Computed values

When the (010) LiCaGaN2 surface (space group P21/c) (CaGaN-terminated, with LiN beneath, from the bulk band edges) is calculated with HSE06, the ionization potential is 4.31 eV.

We ran r2SCAN on a substitutionally disordered alloy of Cr0.25Fe0.75B4 (space group Pnnm) and found that its cell volume per atom is 7.2 A^3/atom.

When Cr2As (space group P4/nmm) is calculated with r2SCAN, the total magnetic moment per atom is 0.00 μB per atom.

We ran r2SCAN on the (001) surface of GaTi2V2Se8 (space group Imm2) (ending in 2 Se over 2 Se and 2 V, from the bulk band edges) and found that its electron affinity χ is 5.29 eV.

We ran r2SCAN on Ba3SrRu2O9 (space group C2/c) and found that its minimum Ru–O interatomic distance is 1.88 Å, its minimum Sr–O interatomic distance is 2.37 Å and its minimum Ba–O interatomic distance is 2.68 Å.

When Sr vacancy in Sr3B2S6 (space group C2/c) (site 4e at 0 0.02 0.25) is calculated with HSE06, the (0/−2) transition level above the valence band is 1.07 eV and the (0/−2) transition level below the conduction band is 2.23 eV.

We ran r2SCAN on the (0001) LiSmGe surface (space group P-62m) (Sm3Ge-terminated, with Li3Ge2 beneath and, on the other side, Li3Ge2-terminated, with Sm3Ge beneath) and found that its average surface energy of the two slab faces is 1.44 J m-2 and its half the trace of the mean surface stress tensor (tensile positive) is 0.4 N/m.

We ran PBE0 on gallium substituting for zirconium neighboring niobium substituting for zirconium in monoclinic zirconium dioxide and found that its (+1/0) donor level above the valence band is 0.94 eV, its (0/−1) acceptor level above the valence band is 4.46 eV and its (−1/−2) double acceptor level above the valence band is 5.00 eV.

When the (001) alpha-zinc pyrovanadate surface (Zn-terminated, with O beneath, from the bulk band edges) is calculated with r2SCAN, the ionization potential is 7.05 eV.

When SrSiN2 (space group P21/c) is calculated with r2SCAN, the cell volume per atom is 13.8 A^3/atom. Experimentally, SrSiN2 (P21/c) has a volume of 13.71 Å³/atom (150 K, diffraction).

When a selenium vacancy defect in spinel CdSc2Se4 (at the chemical potential limit most favorable to the defect) is calculated with r²SCAN+rVV10 with HSE06 band edges (remark: further charges may be stable), the ΔEf(q = +2) with the Fermi energy at the VBM is -0.25 eV and the ΔEf(q = 0) with the Fermi energy at the VBM is 1.76 eV.

When Zr on La's site in LaVO4 (space group P21/c) is calculated with r²SCAN with HSE06 band edges (remark: further charges may be stable), the number of unpaired spins in charge state +1 is 0.00 and the number of unpaired spins in charge state 0 is 1.

We ran r²SCAN with HSE06 band edges on an oxygen vacancy defect in tetragonal strontium stannate (space group I4/mcm) (4a position (0, 0, 0.25), optimal growth conditions for forming this defect) and found that its formation energy ΔEf with the Fermi level at the center of the bandgap is -0.39 eV.

When the (112) surface of Na4FeO4 (space group P-1) (ending in O (out of NaO) over Na, Na (out of NaO) and NaFe) is calculated with r²SCAN+U, the site-projected magnetic moment of the outermost Fe atoms is 3.04 Bohr magnetons.

When the (0001) surface of hexagonal GeSb4Te7 (space group P-3m1) (ending in Te over Sb, Te and Sb and, on the other side, ending in Te over Sb, Te and Ge) is calculated with r²SCAN+rVV10, the average surface energy of the two slab faces is 0.16 J m-2, the cleavage energy is 20.0 meV Å⁻² and the half the trace of the mean surface stress tensor (tensile positive) is 0.2 N/m.

We ran r²SCAN+rVV10 with HSE06 band edges on an arsenic vacancy defect in AsP5 (space group Cm) (at the chemical potential limit most favorable to the defect) and found that its ΔEf(q = 0) with the Fermi energy at the VBM is 1.75 eV and its ΔEf(q = -1) with the Fermi energy at the VBM is 1.80 eV.